Computed values

scheelite-type SrMoO4 [I41/a]
functional: DD-r²SCANH
theoretical largest E_g near the Fermi energy: 6.586 eV
theoretical E_gap (HOMO-LUMO): 6.586 eV

IrRh2Pt [R-3m]
functional: r²SCAN+SOC
theoretical electronic band gap: 0.00 eV

Tl2SnF2Br4 [C2/m]
functional: r²SCANh
theoretical electronic band gap: 3.25 eV

(11-20)-oriented Y2CN2O2 surface [P-3m1], d_slab = 3.7 Å
functional: hybrid DFT (HSE06)
theoretical direct gap E_g,dir: 4.602 eV

ZnO [P3m1]
functional: r²SCAN+SOC
theoretical largest E_g near the Fermi energy: 1.175 eV
theoretical E_gap (HOMO-LUMO): 1.175 eV
experiment: ZnO (P63mc): band gap = 3.2 eV (bulk)

BaPd2Ag4 [I4/mmm]
functional: DFT-PBEsol
C33: 167.1 GPa
C44: 28.94 GPa
VRH Poisson's ratio: 0.360

ordered Al2Sn0.5Si0.5Te [I-4]
functional: DFT (r2SCAN)
hole eff. mass (directional harmonic avg.): 0.244 m_0
shear modulus (VRH average): 29.59 GPa
modulus of elasticity (Hill average): 74.66 GPa
mixing energy relative to Al2SiTe and Al2SnTe in the I-42d structure: 7.976 meV/atom
VRH Poisson's ratio: 0.262
v_L (polycrystal): 4.949 km s⁻¹

LiAgMoO4 [I-4]
functional: hybrid DFT (HSE06)
theoretical direct gap E_g,dir: 4.829 eV

(11-20)-oriented SrAu2Ga surface [P63/mmc], d_slab = 11.3 Å
functional: MS-PBEl
remark: doubtful: it includes the strain energy of another functional's geometry
E_surf: 0.76 J/m^2

HfPt2NiSi4 [Pm], Ge_{Si} defect (next to 2 Ni), 1 of 16 replaced
functional: DFT (r2SCAN)
electronic DOS in a window of about ±0.4 eV centered on the Fermi energy: 0.339 states/eV per atom

Mg4Rh5Ge [P4/mmm], (110) surface, 4.3 Å film
functional: DFT-PBEsol
E_surf: 1.62 J/m^2

BiSbTe2Se, neutral Te_{Se} defect (next to 3 Sb) in a sheet, 20-atom host supercell
functional: PBE0@PBE
remark: doubtful
VBM depth below vacuum: 5.71 eV

Cd5ZnS2Se4 [P31m]
functional: DFT-PBEsol
frequency of the lowest Γ-point optical mode (negative values denote imaginary frequencies): 37.97 cm-1

Ba2AuCu [R3m], (11-20) surface, 11.4 Å film
functional: mBEEF
remark: doubtful: it includes the strain energy of another functional's geometry
E_surf: 0.46 J/m^2

Sr2Pt3AgGe4 [C222], In substituting for Ge (site 3 of 3), 1 in 12
functional: MACE-MPA-0 (machine-learned potential)
substitution energy: 0.13 eV

Na2AgAsS4 [Pmn21]
functional: DFT (LDA)
hole eff. mass (directional harmonic avg.): 1.218 m_0

(110)-oriented Zr2TiCu surface [P4/mmm], d_slab = 4.3 Å
functional: DFT (r2SCAN)
work function Φ: 3.90 eV

HfCo4Ag [F-43m], neutral Ag_{Hf} defect, 24-site supercell, all Δμ = 0 relative to the elemental phases
functional: r²SCAN+rVV10
remark: doubtful: it includes the strain energy of another functional's geometry
defect formation energy: 2.10 eV

CuSO4 [P21/m], nanosheet, 3-layer slab
functional: HSE06+D3(BJ)
remark: not the ground state
magnetic moment per atom: 0.17 μB/atom

Ga5Al2As2Sb5 [P1], neutral V_{Al} defect (next to 4 Sb), 28-site supercell, all Δμ = 0 relative to the elemental phases
functional: vdW-DF-C09
remark: doubtful: it includes the strain energy of another functional's geometry
defect formation energy: 1.73 eV

LaPtAs [P-6m2]
functional: hybrid DFT (HSE06)
remark: doubtful: it includes the strain energy of another functional's geometry
formation energy: -1.55 eV atom⁻¹

CrFe5Al4 [P4/mmm]
functional: DFT-PBEsol
electronic DOS in a window of about ±0.4 eV centered on the Fermi energy: 1.073 states/eV per atom
spin polarization near the Fermi level: -40.72 %
largest atomic spin magnetic moment: 0.773 μB

Hf3Ta4NbC8 [P2/m], Bi_{Ta} defect (site 1 of 3), 1 of 8 replaced
functional: PET-OMAD-S (machine-learned potential)
substitution energy: 7.72 eV

La2Si2O7 [C2/m], (110) surface, 5.7 Å film
functional: DFT-PBEsol
VBM depth below vacuum: 5.39 eV

Na6OTe2 [P-3m1], neutral V_{Na} defect, 27-atom host supercell
functional: DD-r²SCANH
theoretical largest E_g near the Fermi energy: 2.276 eV
theoretical E_gap (HOMO-LUMO): 0.763 eV
net spin magnetic moment per cell: 1 μB
largest atomic spin magnetic moment: 0.611 μB

SrMoF6 [R-3], In_{Mo} defect, 1 of 4 replaced
functional: hybrid DFT (HSE06)
electronic DOS in a window of about ±0.4 eV centered on the Fermi energy: 0.134 states/eV per atom
spin polarization near the Fermi level: 100 %
net spin magnetic moment per cell: 5 μB
largest atomic spin magnetic moment: 1.051 μB

AlB2-type MnB2 [P6/mmm]
functional: HISS
remark: not the ground state
electronic DOS in a window of about ±0.4 eV centered on the Fermi energy: 0.307 states/eV per atom
spin polarization near the Fermi level: 37.22 %
largest atomic spin magnetic moment: 3.753 μB
experiment: ordered moment = 2.6 μB (for Mn, by neutron diffraction)

(100)-oriented Y2ZrP3 surface [I4/mmm], d_slab = 9.7 Å
functional: DFT (LDA)
electronic DOS in a window of about ±0.2 eV centered on the Fermi energy: 0.271 states/eV per atom

FrICl2 [R-3m], (11-20) surface, 9.5 Å film
functional: PET-MAD-S 1.6+D3(BJ) (machine-learned potential)
E_surf: 0.26 J/m^2

ordered PtNiGe0.5Si0.5 [P4mm], neutral Ni_{Pt} defect (next to 1 Ge, 4 Ni, 4 Pt and 4 Si), 24-site supercell, all Δμ = 0 relative to the elemental phases
functional: DFT (r2SCAN)
defect formation energy: 0.58 eV

ordered InP0.25As0.75 [Pm]
functional: hybrid DFT (HSE06)
theoretical largest E_g near the Fermi energy: 0.622 eV
theoretical E_gap (HOMO-LUMO): 0.622 eV

(110)-oriented ScTaCo2Bi2 surface [Pmn21], d_slab = 7.7 Å
functional: hybrid DFT (HSE06)
theoretical direct gap E_g,dir: 0.654 eV